Computed values

Within r²SCAN, aluminum monoselenide (R3m) is found to have an electron-phonon coupling λ with 0.05 electrons per atom in r2SCAN of 0.74, a logarithmic mean energy of the phonons that couple with 0.05 electrons per atom in r2SCAN of 15.7 meV, a superconducting temperature by anisotropic theory with 0.05 electrons per atom in r2SCAN of 7.3 K and a superconducting temperature with 0.05 electrons per atom in r2SCAN of 6.7 K.

Within r2SCAN+rVV10, CdTe (Pm-3n) is found to have a density of 4.60 g/cm³ and a cohesive energy of 2.28 eV/atom. Experiment gives CdTe (F-43m) a cohesive energy of 2.06 eV per atom (heats of formation). Experiment gives CdTe (cubic, F-43m) a density of 5.85 g/cm³.

ordered CaTe0.5Se0.5 (R-3m) was studied in r2SCAN+rVV10, where its formation energy equals -2.11 eV per atom.

Within r2SCAN+rVV10, Y2BiTe4 (Imma) is found to have a least plasma energy over polarisations of 3.38 eV, a ratio of the second-greatest to the greatest of the three principal plasma energies of 0.99, a share of sunlight that a flat surface absorbs of 52 %, a transmittance of daylight through a film 10 nm thick of 50 %, a plasmonic quality −ε1/ε2 at 633 nm of 0.00 and a reflectance at 633 nm of 29 %.

Sc2Au2SnSi (R3m) was studied in r²SCAN, where its shear modulus equals 50 GPa and its Young's modulus equals 130 GPa.

Within HSE06, tellurium dioxide (Ima2) is found to have an electronic permittivity of 4.08, a lowest optical vibration at Γ of 44 cm⁻¹ and a highest vibration at Γ, with the longitudinal shift of 844 cm⁻¹. Experiment gives TeO2 (alpha, tetragonal paratellurite, P41212) an electronic permittivity of 5.38 (single crystal, along c, 300 K, FT-IR reflectance).

Within r²SCAN, GaSn7 (P-43m) is found to have a phonon-limited resistivity at 300 K along the best direction in r2SCAN of 27.96 μΩ cm, a ratio of the highest to the lowest resistivity by direction in r2SCAN of 1.00, a phonon-limited resistivity at 77 K by Ziman's formula in r2SCAN of 4.98 μΩ cm, a rise of the phonon-limited resistivity with temperature at 300 K in r2SCAN of 0.354 % per K, a Drude lifetime of the electrons at 300 K in r2SCAN of 13.2 fs and a plasma energy in r2SCAN of 3.64 eV.

Within Boltzmann equation in r2SCAN, with Al's mass set to 69.7, Rb2ZnAlAs2Br (I-4m2) (temperature: 300, mass of: Al, mass: 69.7) is found to have a share of the lattice thermal conductivity that is tunnelling between modes at 300 K by the Boltzmann equation in r2SCAN, with one element's mass changed of 8.27 %, a share of the heat-carrying phonons' scattering that is by four-phonon collisions at 300 K by the Boltzmann equation in r2SCAN, with one element's mass changed of 24.1 %, a free path beyond which half of the heat is carried at 300 K by the Boltzmann equation in r2SCAN, with one element's mass changed of 6.3 nm, a lattice thermal conductivity along a at 300 K by the Boltzmann equation in r2SCAN, with one element's mass changed of 1.84 W/(m K), a lattice thermal conductivity along b at 300 K by the Boltzmann equation in r2SCAN, with one element's mass changed of 1.84 W/(m K) and a lattice thermal conductivity along c at 300 K by the Boltzmann equation in r2SCAN, with one element's mass changed of 0.54 W/(m K).

Within perturbation theory (r2SCAN), CdAlSbSe (R3m) (temperature: 600, bands: hse06, carriers: holes, doping: 19) is found to have an electronic permittivity, as AMSET was given it of 8.2.

Y3Ga3Cr2O12 (Ia-3d) was studied in r2SCAN+U (remark: the magnetic order is undecided), where its magnetic moment equals 0.00 μB per atom.

Within r2SCAN+rVV10, Ra6Pt2TlBi (Amm2) is found to have a shear modulus of 11 GPa and a Young's modulus of 28 GPa.

Within r²SCAN, ordered Cu2SiSe0.5S2.5 (P1) is found to have a density of 4.25 g/cm³, an energy above competing phases of 17 meV/atom and a cohesive energy of 4.03 eV/atom.

Sc4Ru3In (P4/mmm) was studied in r²SCAN, where its volume equals 17.8 Å³ per atom.

Within HSE06, RaPrCuS3 (Pnma) (remark: 4f levels left out) is found to have a computed band gap of 1.82 eV.

HfTi2C3 (P-3m1) was studied in r²SCAN, where its density equals 7.85 g/cm³, its energy above competing phases equals 43 meV/atom, its cohesive energy equals 7.40 eV/atom and its states at Fermi level equals 0.13 per eV per atom.

Within HSE06, Ti2O3F2 (Immm) is found to have a computed least direct gap of 4.29 eV.

Within LDA, MgPdS2 (C2/m) is found to have a density of 4.61 g/cm³ and an energy above competing phases of 139 meV/atom.

Within r²SCAN, Li2Ta3S6 (P6_3/mcm) is found to have a magnetic moment of 0.00 μB per atom.

The (11-22) face of Sc2SiBSe (P-6m2) was studied in r²SCAN, where its surface energy equals 1.36 J/m².

Within r²SCAN, Tl5Fe8S10 (I4/m) (remark: the magnetic order is undecided) is found to have a magnetic moment of 0.04 μB per atom.

CsAuP (C2/m) was studied in r²SCAN, where its formation energy equals -0.56 eV per atom.

Fe4Co3Sn (R-3m) was studied in phonons alone in PBEsol, with the spins held in order, at 300 K, where its phonon-limited resistivity at 300 K equals 11.44 μΩ cm and its phonon-limited mean free path of electrons at 300 K equals 14.2 nm.

RbSrFe4P4 (P4/mmm) was studied in r²SCAN, where its bulk modulus equals 49 GPa.

Within GGA-PBEsol, zirconium nitride (P6_3/mmc) is found to have a volume of 11.8 Å³ per atom. In experiments on ZrN (Fm-3m), the volume is 11.99 Å³/atom (diffraction).